Simulation summary

PBEsol predicts that the zirconium tungsten oxide ZrWO₅ in I4mm has a volume of 19.5 A^3/atom.

PET-MAD-S 1.6 (machine-learned potential) gives hexagonal La₂O₃ ((0001) biaxial strain, ε = -1%) a strain energy E_s of 2.445 meV atom⁻¹ and a mean in-plane normal stress in the tension-positive convention of -2.466 GPa.

LDA predicts that Rb2S3 in Cmc21 (+1% biaxial strain in the (100) plane) (remark: doubtful: the differences between the cells may be largely numerical noise or rounding) has an electron effective mass of 0.63 m0.

HSEsol predicts that spinel In₂MgO₄ in Fd-3m has a theoretical band-gap energy of 3.44 eV.

r²SCAN gives Al₃As₂P in Imm2 a ρ_calc of 3.288 g/cm3, an average nearest-neighbor distance of 2.401 Å, an a of 3.965 Å, a length of lattice vector b of 11.89 Å, a lattice parameter c of 5.606 Å and a ⟨d_NN⟩ (Al site, 4-fold coordination) of 2.428 Å.

Experiment gives unstrained Ti3Al (P63/mmc) a volume of 16.72 Å³/atom (300 K, diffraction). PBEsol gives Ti3Al in P63/mmc (-0.75% biaxial strain in the (0001) plane) a volume of 15.9 A^3/atom.

When unstrained CaIrO3 (Cmcm) is measured, the volume is 11.30 Å³/atom (100 K, diffraction). PET-OMat-S (machine-learned potential) predicts that the calcium iridium oxide CaIrO₃ in Cmcm ((001) biaxial strain, ε = +0.5%) has a volume of 11.7 A^3/atom.

vdW-DF-cx predicts that the copper manganese oxide CuMnO₂ in P-1 ((100) biaxial strain, ε = -1.2%) has an electron effective mass of 0.81 m0.

PBE gives CdK₂Se₄Si in I-4 (uniaxial [110] strain of +1%) a volume of 31.2 A^3/atom.

PW91 predicts that ordered Sn₀.₂₅Ge₀.₂₅Si₀.₅O₂ in C2 has an electron effective mass of 0.62 m0.

PBEsol gives HfGeSi2O8 in I-4m2 a hole conductivity effective mass (directional harmonic mean) of 1.930 m0.

PW91 gives InAlN2 in P4/mmm a ΔE_f of -0.19 eV/atom.

MACE-MPA-0 (machine-learned potential) gives ordered Al₀.₂₅Ga₀.₇₅Sb₀.₇₅As₀.₂₅ in Cm an incompressibility of 51 GPa.

HSE06@PBE gives O₉TeW₂ in Cmmm (uniaxial [001] strain of -2.4%) a theoretical minimum direct energy gap of 3.089 eV.

PBE predicts that Al₂AsInSb₂ in Imm2 has a volume of 29.6 A^3/atom.

SCAN predicts that In₆O₁₂Te in R-3 has an electron effective mass of 0.20 m0.